formula & space group & case & theory & calculated energy gap [eV] & experimental value \\
\hline
Cd1 Hg1 Mg1 Se3 & P3m1 & - & PBE0@PBE & 1.74 & - \\
Hg1 Se2 Te1 Zn2 & Cm & - & GW (G₀W₀@r²SCAN) & 1.33 & - \\
epsilon-oxygen & - & P = 6 GPa & optB88-vdW & 0.63 & - \\
Cu2 S1 Se3 Si1 Zn1 & Cm & Cm ordered phase, 67% dissimilar pairs & GW (G₀W₀@HSE06) & 1.87 & - \\
barium orthovanadate & R-3m & [1-100] axis strained uniaxially by +1% & WC & 3.70 & unstrained Ba3V2O8 (R-3m): band gap = 3.8 eV (powder, diffuse reflectance) \\
bismuth selenoiodide & P2$_1$/m & (100) plane strained biaxially by +0.5% & rev-vdW-DF2 & 1.16 & BiSeI (Pnma): optical gap = 1.29 eV (roughly, at an unstated temperature, by diffuse reflectance, on a single crystal) \\
Ga1 In4 P5 & I-4 & - & WC & 0.62 & Ga0.2In0.8P (alloy, F-43m): band gap = 1.54 eV (single crystal, 300 K, direct, absorption) \\
Ba2 F2 Ir1 Nb2 Rh1 & P-4m2 & - & rev-vdW-DF2 & 0.00 & - \\
Al2 Cd2 F2 Ge1 O8 Si1 & C2 & [010] axis strained uniaxially by -2.4% & HSE06 & 4.50 & - \\
Cr5 Rb1 S8 & C2/m & - & PBEsol+U & 0.68 & - \\
cadmium silicon phosphide & I-42d & - & HSE06 & 2.03 & band gap = 2.21 eV (chalcopyrite) \\
Cd7 S1 Te6 & R3m & (0001) plane strained biaxially by +0.5% & HSE06 & 1.22 & - \\